Within r²SCAN+U with independent particles and HSE06's gap, at 589 nm, CuV2O6 (P-1) (gap: HSE06, wavelength: 589, thickness: 500) is found to have a refractive index at 589 nm, if that lies below the direct gap of 2.29 and a birefringence at 589 nm, if that lies below the direct gap of 0.252.

Within r²SCAN0, AgIrF7 (Pnma) is found to have a net moment of 0.00 μB/atom.

Y2MgSe4 spinel was studied in strained cells' stresses (r²SCAN), where its longitudinal modulus, as AMSET was given it equals 85 GPa.

Sc4In2O9 (P-3c1) was studied in r²SCANh, where its calculated least direct gap equals 5.33 eV, its density equals 5.12 g/cm³ and its energy above competing phases equals 43 meV/atom.

Within HSE06, Cu2ZnGeTeS3 (Cm) is found to have a calculated band gap of 1.17 eV.

Within r²SCAN, SnW2O8 (P2/c) is found to have an electronic permittivity by r2SCAN of 4.35.

Within r²SCAN, Cr4GeS8 (F-43m) is found to have a volume of 18.5 Å³/atom.

Within r²SCAN+U, antiferrodistortive SrTiO3 is found to have a volume of 11.9 Å³/atom. When SrTiO3 (I4/mcm) is measured, the volume is 11.84 Å³/atom (diffraction).

CaTe (F-43m) was studied in r²SCAN+rVV10, where its static permittivity equals 6.0.

TbPd2Si2 (I4/mmm) was studied in r²SCAN, where its volume equals 17.0 Å³/atom. When it is measured, the volume is 16.34 Å³/atom (diffraction).

Within r²SCAN, Ni7PtSi8(2 0 -1) (P-1) (spin-unpolarized) is found to have a work function of 4.97 eV.

CaGaSn (P63/mmc) was studied in the bands' velocities (r²SCAN, with PBEsol's spin-orbit correction), where its plasma energy in r2SCAN, with any correction for spin-orbit coupling equals 1.68 eV.

Within strained cells' stresses (r²SCAN), ZrSnO3 (R3m) (temperature: 900, bands: hse06, carriers: holes, doping: 19) is found to have a longitudinal modulus, as AMSET was given it of 181 GPa.

Ni11V6O26 (P-1) was studied in r²SCAN+U, where its density equals 5.03 g/cm³ and its energy above competing phases equals 34 meV/atom.

WMo3 (Pm-3n) was studied in r²SCAN, where its bulk modulus equals 279 GPa.

AuAlS2 (R-3m) was studied in HSE06, where its calculated least direct gap equals 3.06 eV, its density equals 6.15 g/cm³ and its energy above competing phases equals -36 meV/atom.

Within r²SCAN+U, Ba2Co2AlF11 (P32) (remark: the magnetic order is undecided) is found to have a net moment of 0.00 μB/atom.

Within r²SCAN, HfTi2C3 (Immm) is found to have a volume of 11.0 Å³/atom.

Within r²SCAN, FeAs4 (C2/m) is found to have a shear modulus of 84 GPa and a Young's modulus of 200 GPa.

Within r²SCAN, delta′-NbN is found to have an energy of formation of -1.31 eV/atom. In experiments on NbN (phase not stated), the formation enthalpy is -237.42 kJ/mol (298 K).

Within r²SCAN+rVV10, Ho2Be2GeO7 melilite is found to have an energy of formation of -3.21 eV/atom.

Within Boltzmann equation in r²SCAN+rVV10, with Ba's mass set to 300, BaMg5As4 (P-3m1) (temperature: 300, mass of: Ba, mass: 300.0) is found to have a share of the lattice thermal conductivity that is tunnelling between modes at 300 K by the Boltzmann equation in r2SCAN, with one element's mass changed of 10.70 %, a share of the heat-carrying phonons' scattering that is by four-phonon collisions at 300 K by the Boltzmann equation in r2SCAN, with one element's mass changed of 11.3 %, a free path beyond which half of the heat is carried at 300 K by the Boltzmann equation in r2SCAN, with one element's mass changed of 7.3 nm, a lattice thermal conductivity along a at 300 K by the Boltzmann equation in r2SCAN, with one element's mass changed of 1.63 W/(m K), a lattice thermal conductivity along b at 300 K by the Boltzmann equation in r2SCAN, with one element's mass changed of 1.63 W/(m K) and a lattice thermal conductivity along c at 300 K by the Boltzmann equation in r2SCAN, with one element's mass changed of 0.93 W/(m K).

Within r²SCAN+rVV10, RbAgHfSe3(1 3 1) (Cmcm) is found to have a surface energy of 0.48 J/m2.

RbMn2S4 (P2/m) was studied in r²SCAN, where its bulk modulus equals 38 GPa.

Within r²SCAN+rVV10, ZnGaAsTe(11-20) (R3m) is found to have a surface energy of 0.58 J/m2.

Within r²SCAN, Ba3Bi5O12 (Ia-3d) is found to have a density of 7.38 g/cm³, an energy above competing phases of 120 meV/atom, a cohesive energy of 4.28 eV/atom and a states at Fermi level of 0.32 per eV per atom.

Within DD-RSH-CAM with spin-orbit coupling, Lu6UO12 (R-3) is found to have a calculated excess of the least direct gap over the band gap by DD-RSH-CAM of 0.04 eV.

Cu2BeSiTe4 (I-42m) was studied in AMSET without the carriers' screening of phonons (r²SCAN's bands fitted to HSE06's, with spin-orbit coupling), where its share of polar phonons in the pure crystal's scattering of holes at 600 K equals 89 %, its ratio of the best axis's peak power factor with holes at 600 K by AMSET to the worst axis's at that doping equals 1.0, its peak power factor with holes at 600 K by AMSET along the best axis equals 31.9 μW/(cm K²), its conductivity with 10¹⁹ holes per cm³ at 600 K by AMSET equals 186 S/cm and its mobility with 10¹⁹ holes per cm³ at 600 K by AMSET equals 116 cm²/(V s).

Within r²SCAN with independent particles and HSE06's gap, at long wavelengths, Al2O3 (Pbcn) is found to have a long-wave birefringence by independent particles of 0.003 and a long-wave refractive index by independent particles of 1.74. In experiments on Al2O3 (corundum, R-3c), the size of the birefringence is 0.008 (ruby and sapphire varieties). In experiments on Al2O3 (sapphire, R-3c), the refractive index is 1.768 (single crystal, at 587.6 nm).

Within r²SCAN, PrZnGa (P63/mmc) (remark: 4f moments left out) is found to have a net moment of 0.00 μB/atom.

The (123) surface of Fe5Co6Si (Immm) was studied in r²SCAN, where its surface energy equals 2.55 J/m2.

GeSe2 (C2/c) was studied in r²SCAN+rVV10, where its net moment equals 0.00 μB/atom.